At the HSE12s+SOC level, Hf3Si4C7 (R3m) shows a calculated minimum direct energy gap of 1.616 eV.
At the PBEsol level, B6P2AsSb3 (P3m1) (-2.4% biaxial strain in the (10-10) plane) shows an energy relative to the unstrained structure of 17.88 meV/atom and a mean in-plane normal stress in the tension-positive convention of -8.192 GPa.
At the PBEsol level, Hg$_{3}$ZnSe$_{4}$ (I$\bar{4}$2m) shows a heat of formation of -0.32 eV/atom.
At the PET-OMat-S+D3(BJ) (machine-learned potential) level, BCl3 (P63/m) (at 4 GPa) shows a lowest zone-center optical phonon frequency (negative if imaginary) of 62.28 1/cm.
According to HSE06, Fe3Ni4Ge (P4/mmm) (at 8 GPa) (remark: doubtful: the cell isn't fully relaxed) has a DOS near E$_{F}$ (about ±0.2 eV) of 0.292 states/eV per atom, a spin polarisation near the Fermi level of -17.10 % and a largest atomic spin magnetic moment of 3.476 μB.
At the BEEF-vdW level, La$_{2}$ZnO$_{4}$ (I4/mmm) shows a bulk elastic modulus of 118 GPa.
At the PBEsol level, Ru$_{2}$AgGa$_{4}$ (I4/mmm) shows a lowest zone-center optical phonon frequency (negative if imaginary) of 32.43 1/cm.
At the PET-OMAD-S (machine-learned potential) level, In5N3As2 (C2) shows a lowest zone-center optical phonon frequency (negative if imaginary) of 69.76 1/cm.
At the HSE06 level, AgCuAl$_{4}$ (P4/mcc) shows a calculated energy band gap of 0.00 eV.
According to LDA, Ni$_{2}$B (I4/mcm) (P = 1.5 GPa) has a DOS near E$_{F}$ (about ±0.2 eV) of 0.604 states/eV per atom.
At the PBEsol level, SbAl$_{3}$As$_{4}$ (P3m1) shows a DOS near E$_{F}$ (about ±0.2 eV) of 0.235 states/eV per atom.
According to r2SCAN, In2Ga2AlP5 (Imm2) has a mean separation ⟨d⟩ between indium and its 4 closest neighbors of 2.538 Å.
At the LDA level, Sr2SSe (P4/mmm) shows an atomic volume of 27.3 A^3/atom.
At the r2SCAN level, SrHgO$_{2}$ (P6$_{3}$/mmc) shows a heat of formation of -1.85 eV/atom.
In the lab, BaTiO3 (tetragonal perovskite) shows a band gap of 3.2 eV (approximate value). At the HSE06 level, BaTiO3 (Amm2) shows a calculated energy band gap of 3.74 eV.
According to PET-MAD-S 1.6 (machine-learned potential), RhCu$_{3}$ (Pmm2) has a bulk elastic modulus of 157 GPa.
At the SOGGA level, LiTiPdGa (F$\bar{4}$3m) shows a heat of formation of -0.60 eV/atom.
In experiments on WSe2 (P63/mmc), the thermal conductivity is 40 W/(m K) (in the basal plane, 295 K, time-domain thermoreflectance). According to r2SCAN+D3(BJ), 2H-WSe$_{2}$ (P6$_{3}$/mmc) has a lowest zone-center optical phonon frequency (negative if imaginary) of 22.44 1/cm, an orientation-averaged phonon thermal conductivity at 300 K of 39.83 W/(m·K), a phonon thermal conductivity perpendicular to the c-axis at 300 K of 58.20 W/(m·K) and an average κ$_{L}$ at 300 K (isotopically pure) of 42.94 W/(m·K).
At the SG4 level, LiSr$_{2}$PO (P4/mmm) shows an atomic volume of 20.0 A^3/atom.
At the PBEsol level, Pb$_{4}$SeTe$_{3}$ (Pmmm) shows a lowest zone-center optical phonon frequency (negative if imaginary) of -36.18 1/cm.
Experimentally, CuGaSe2 (I-42d) has a formation enthalpy of -316.6 kJ/mol, or -0.8203 eV/atom. According to PBEsol, CuGaSe$_{2}$ (P3m1) has a heat of formation of -0.38 eV/atom.
According to PET-MAD-S 1.6 (machine-learned potential), Sr$_{2}$PtPd$_{3}$ (R$\bar{3}$m) (+1.6% biaxial strain in (10$\bar{1}$0), no Poisson relaxation) has an energy relative to the unstrained structure of 6.414 meV/atom and a mean in-plane normal stress in the tension-positive convention of 3.108 GPa.
According to TASK, Sr$_{2}$HgO$_{2}$Cl$_{2}$ (C2/m) (biaxially strained by -0.5% in the (001) plane) has a calculated energy band gap of 4.88 eV.
At the LDA level, TiSe$_{2}$ (P6$_{3}$mc) (biaxially strained by -1.6% in the (0001) plane) shows a DOS near E$_{F}$ (about ±0.2 eV) of 0.364 states/eV per atom, an energy relative to the unstrained structure of 4.687 meV/atom and a mean in-plane normal stress in the tension-positive convention of -2.188 GPa.